Computed values

| crystal | symmetry | case | observed | method | remark | result |
|---|---|---|---|---|---|---|
| Ga₅P₄As | R3m | - | - | AM05 | - | hole effective mass m_h* harmonically averaged over directions 0.203 mₑ |
| Zr3Rh2In3 | P-62m | - | - | PET-OMAD-S (machine-learned potential) | - | lowest zone-centre optic mode frequency (negative when imaginary) 88.25 cm-1 |
| W₃MoC₄ | Pmm2 | - | - | PBEsol+DMFT | - | largest long-lived d-shell local moment in the paramagnetic state 0.074 μB; maximum short-time (τ = 0) d-shell moment 1.701 μB; quasiparticle mass renormalization 1.015 |
| wurtzite AlAs | - | under uniaxial strain of +2.4% in the [0001] direction | unstrained AlAs (F-43m): volume = 22.67 Å³/atom (diffraction) | DFT (r2SCAN) | - | mean atomic volume 23 A^3/atom |
| hexagonal-diamond Ge | P63/mmc | +1.5% shear strain between [0001] and [11-20] | - | DFT (LDA) | - | calculated energy gap 0.0 eV |
| Cu₂HgSnSe₂Te₂ | Fmm2 | under uniaxial strain of +1% in the [010] direction | - | DFT-PBEsol | without LO-TO splitting | highest Γ-point phonon frequency 202 cm-1 |
| rock-salt HfN | Fm-3m | -2.4% uniaxial strain along [111] | - | OFR2 | - | density of electronic states g(E) within roughly 0.2 eV on either side of the Fermi level 0.290 states/eV per atom; mean Fermi velocity ⟨v_F⟩ 11.05 10⁵ m/s; strain energy E_s 7.464 meV/atom; applied uniaxial stress (σ > 0 for tension) -8.473 GPa |
| YSc2Rh3Ni3In3 | Imm2 | - | - | DFT (LDA) | doubtful: it includes the strain energy of another functional's geometry | mixing energy relative to ScRhNiIn and YRhNiIn in the F-43m structure 3.700 meV/atom |
| TiAl₃Co₄ | Im-3m | - | - | r2SCAN+SOC | - | density of electronic states g(E) within roughly 0.4 eV on either side of the Fermi level 0.585 states/eV per atom |
| IrRuCu₂Al₄ | P3m1 | - | - | DFT (r2SCAN) | - | ΔH_f -0.4 eV/atom |
| VZn3 | Cmcm | - | - | SevenNet-0 (machine-learned potential) | - | ΔH_f 0.0 eV/atom |
| TiTaCN | P31m | - | - | DFT-PBEsol | - | density of electronic states g(E) within roughly 0.4 eV on either side of the Fermi level 0.388 states/eV per atom |
| As2SSe2 | R-3m | -1.5% biaxial strain in the (0001) plane | - | DFT (LDA) | - | strain energy E_s 4.214 meV/atom; average in-plane stress (σ_xx + σ_yy)/2 (tensile > 0) -2.211 GPa |
| Sn₂Si₂CGe₃ | Pmm2 | - | - | vdW-DF3-opt2 | - | mean atomic volume 22 A^3/atom |
| InAl₂N₃ | P3m1 | under uniaxial strain of -2% in the [0001] direction | - | WC | - | strain energy E_s 5.304 meV/atom; applied uniaxial stress (σ > 0 for tension) -6.802 GPa |
| NaLiSrSiO₄ | I-4 | - | - | MS2 | - | hole effective mass m_h* harmonically averaged over directions 6.488 mₑ |
| Al₃PSb₂ | I-4m2 | under biaxial strain of -0.5% in the (110) plane | - | DFT (r2SCAN) | without LO-TO splitting | highest Γ-point phonon frequency 390 cm-1 |
| Al₂Ni₃As | R-3m | - | - | DFT-PBEsol | - | ΔH_f -0.4 eV/atom |
| CoCd2O3 | Cc | - | - | DFT (r2SCAN) | not the ground state | magnetization M 0.5 μB/atom |
| LaScZn2 | P4/mmm | - | - | r2SCAN+SOC | - | mean atomic volume 22 A^3/atom |
| GaSeI | C2/m | fixed AlSeI cell | - | DFT (LDA) | without LO-TO splitting | highest Γ-point phonon frequency 281 cm-1 |
| KBaRu₂O₆ | Pmmm | fixed KBaTi₂O₆ cell | - | PBEsol+DMFT | - | largest long-lived d-shell local moment in the paramagnetic state 1.166 μB; maximum short-time (τ = 0) d-shell moment 1.916 μB; quasiparticle mass renormalization 2.340 |
| Ti₂WCu | Fm-3m | - | - | EAM (force field) | - | lowest zone-centre optic mode frequency (negative when imaginary) 177.4 cm-1 |
| Al₄AsSb₃ | Amm2 | - | - | DFT (r2SCAN) | - | mean atomic volume 28 A^3/atom |